formula & space group & system & lab value & functional & result \\
\hline
tetragonal InLa₂CaN & P4/mmm & - & - & r²SCAN & average DOS within approximately ±0.2 eV of the Fermi level 0.348 states/eV per atom; unscreened plasma energy averaged over polarisation directions 1.679 eV; ħω_p,ab 1.726 eV; ρ_0λ averaged over transport directions 60.33 10⁻¹⁶ Ω m²; resistivity–mean free path product in the basal plane 57.08 10⁻¹⁶ Ω m²; ρλ product along [001] 68.09 10⁻¹⁶ Ω m² \\
tetragonal ZnLiAsO₄ & I-4 & constrained to the LiZnPO₄ lattice & - & HSE & computed band-gap energy 5.33 eV \\
monoclinic gallium sesquiselenide (Ga₂Se₃) & Cm & - & Ga2Se3 (Cc): volume 24.56 Å³/atom (diffraction) & PET-MAD-S 1.6 (machine-learned potential) & V/N 27.9 A^3/atom \\
Ga2PbBr6 & R3 & - & - & rVV10 & conduction-band effective mass 0.43 m₀ \\